First-principles data

Crystal; Symmetry; Case; measured; Theory; Remark; Result
Cl1 H2 Li1 O1; Cmcm, orthorhombic; under biaxial strain of +1.5% in the (100) plane; -; DFT-PBE; -; "longest Li–neighbour distance in the first coordination sphere 2.087 Å; strain perpendicular to the (100) plane -0.938 %"
Mn2GaAl2Ge; P4mm; -; -; DFT-PBE; -; magnetic moment per atom 0.65 μB/atom
Nb4 Si1 Te4; -; 2D sheet; -; DFT-PBEsol; -; E_vac − E_VBM 4.80 eV
4H-SiC; -; (10-10) biaxial strain, ε∥ = -1.5%, ε⊥ = 0; unstrained SiC (4H, P63mc): electron mass 0.4 m_e (per valley with 3 valleys, used for Richardson constant on (0001)); GFN1-xTB (tight binding); -; electron band mass 0.54 m_0
CoRhAs; P-62m; at 2 GPa; -; DFT-r2SCAN; -; "density of states within about 0.2 eV of the Fermi energy 0.596 states/eV per atom; degree of spin polarisation around EF -53.80 %; largest atomic spin magnetic moment 1.495 μB"
Ta2 Ti1 W3; P2/m, monoclinic; -; -; EAM (force field); -; mean atomic volume 16.8 Å³ per atom
Hf1 S4 Sn1; P-3m1, trigonal; 0.5 GPa; -; LDA+SOC; -; directionally averaged hole effective mass (harmonic mean) 0.625 m_0
Cu2 Ni1 Zn1; P4/mmm, tetragonal; -; -; MACE-MPA-0 (machine-learned potential); -; formation energy -0.11 eV atom⁻¹
ScGaO3; P63/mmc; -; -; DFT-PBE; -; calculated smallest direct gap 2.752 eV
Ti3ZrO8; P-4m2; on the lattice of Hf3ZrO8; -; DFT-r2SCAN; -; calculated VBM–CBM gap 2.27 eV
Cd1 Fe1 O6 Si2; C2/c, monoclinic; -; -; DFT-r2SCAN; -; magnetic moment per atom 0.40 μB/atom
Nb3 S8 Ta1; P2/m, monoclinic; -; -; DFT-r2SCAN; -; mean distance between the sulfur site and the 3 closest atoms 2.457 Å
Ga4 S1 Se1 Te2; -; 2D sheet, biaxial in-plane strain ε = +1.2%; -; SCAN; -; calculated smallest direct gap 1.892 eV
C4 Hf5 V1; P-3m1, trigonal; -; -; DFT-PBE; -; density of states within about 0.2 eV of the Fermi energy 0.311 states/eV per atom
As2 In3 P1; P3m1, trigonal; -; -; MACE-MPA-0 (machine-learned potential); -; mean atomic volume 28.6 Å³ per atom
Sr2HfPbO6; P4/m; -; -; MACE-MPA-0 (machine-learned potential); -; "Voigt–Reuss–Hill shear modulus 75.44 GPa; E_Hill 190.4 GPa; elastic stiffness constant C11 205.6 GPa; elastic stiffness constant C12 84.34 GPa; elastic stiffness constant C13 86.00 GPa; elastic stiffness constant C33 287.4 GPa"
Ta3AlC2 MAX phase; -; under biaxial strain of +2% in the (0001) plane; unstrained Ta3AlC2 (P63/mmc): volume 13.18 Å³/atom (293 K, diffraction); DFT-PBEsol; -; mean atomic volume 13.4 Å³ per atom
Cu1 Hf2 Ni1; Amm2, orthorhombic; under biaxial strain of +1.6% in the (010) plane; -; DFT-PBE; -; average band velocity magnitude at EF 2.135 10⁵ m/s
RuNi2Cd; Fm-3m; -; -; SCAN; doubtful; mean atomic volume 13.5 Å³ per atom
Hf1 O6 Zr2; P-3m1, trigonal; fixed Zr2TiO6 cell; -; LAK; -; electron band mass 0.92 m_0
alpha-WSi2; -; under uniaxial strain of -0.75% in the [100] direction; -; DFT-PBE; -; lowest optical-branch frequency at the BZ center (negative for an imaginary mode) 255.3 cm⁻¹
Co1 Cs2 F5 K1; P4/mbm, tetragonal; -; -; PBE+U; -; formation energy -2.65 eV atom⁻¹
Al2 B1 Ga3 N6; Cm, monoclinic; 2 GPa; -; DFT-PBEsol; -; mean atomic volume 10.0 Å³ per atom
half-Heusler HfNiSn; F-43m; -; -; revPBE; without LO-TO splitting; highest-frequency Γ mode without LO–TO splitting 218 cm⁻¹